Ga5Al3As6Sb2 [Pm] by r²SCAN+D3(BJ)-ATM => calculated largest gap near E_F 0.976 eV, calculated HOMO-LUMO energy gap ΔE_HL 0.976 eV
K2H6SnO6 [R-3], neutral H vacancy, 60-atom cell by M06-SX => calculated largest gap near E_F 4.084 eV, calculated HOMO-LUMO energy gap ΔE_HL 4.084 eV, total magnetic moment per cell 1 μ_B, largest local magnetic moment (spin contribution) 0.767 μ_B
Na₂PbMnCl₆ [R3], Cr-on-Mn substitution (Cr_Mn), sublattice concentration 1/4 by DD-RSH-CAM (remark: doubtful) => calculated largest gap near E_F 5.176 eV, calculated HOMO-LUMO energy gap ΔE_HL 5.176 eV
Al₂Se₂Te [I4₁md] by B3LYP => calculated largest gap near E_F 3.735 eV, calculated HOMO-LUMO energy gap ΔE_HL 3.735 eV
Mg₂Pb₃S₅ [C2/m], Na-on-Mg substitution (Na_Mg), sublattice concentration 1/6 by r²SCAN+rVV10 => calculated largest gap near E_F 0.686 eV, calculated HOMO-LUMO energy gap ΔE_HL 0.000 eV
Ga2Te5 [I4/m], Ag substituting for Ga, 1 in 8 by HSE06 => calculated largest gap near E_F 1.403 eV, calculated HOMO-LUMO energy gap ΔE_HL 0.000 eV; vs lab value: Ga2Te5 (I4/m): smallest direct gap 1.36 eV (film, optical absorption corrected for scattering)
Sc₃InS₆ [R3], As-on-S substitution (As_S) (site 2 of 2), 16.7% As substitution by HISS => calculated largest gap near E_F 1.077 eV, calculated HOMO-LUMO energy gap ΔE_HL 1.077 eV, total magnetic moment per cell 1 μ_B, largest local magnetic moment (spin contribution) 0.474 μ_B
VAl₂Cl₈ [C2/c], neutral interstitial vanadium, periodic cell with 44 atoms by r²SCAN+D3(BJ) (remark: doubtful) => calculated largest gap near E_F 1.179 eV, calculated HOMO-LUMO energy gap ΔE_HL 1.179 eV
cinnabar-type CdTe [P3121], Ca substituting for Cd, 16.7% Ca by vdW-DF-cx => calculated largest gap near E_F 0.427 eV, calculated HOMO-LUMO energy gap ΔE_HL 0.427 eV; vs lab value: undoped CdTe (F-43m): band gap 1.47 eV (direct)
LaGe₂TaO₈ [I4̄] by BLYP => calculated largest gap near E_F 3.209 eV, calculated HOMO-LUMO energy gap ΔE_HL 3.209 eV
KAlS₂ [C2/c], neutral S vacancy (V_S), periodic cell with 32 atoms by DD-PBE0 => calculated largest gap near E_F 4.173 eV, calculated HOMO-LUMO energy gap ΔE_HL 4.173 eV
SnSb₂Te₄ [R3̄m], vanadium-on-Sb substitution, sublattice concentration 1/8 by HSEsol => calculated largest gap near E_F 0.399 eV, calculated HOMO-LUMO energy gap ΔE_HL 0.000 eV, largest local magnetic moment (spin contribution) 2.573 μ_B